crystal & space group & case & experiment & functional & theoretical band gap [eV] \\
\hline
wurtzite gallium monophosphide & P6_3mc, #186 & (10-10) surface plane, slab thickness = 9.9 Å & GaP (P63mc): band gap = 2.19 eV (nanostructure, film, 10 K, photoluminescence excitation) & HSE06@PBE & 2.10 \\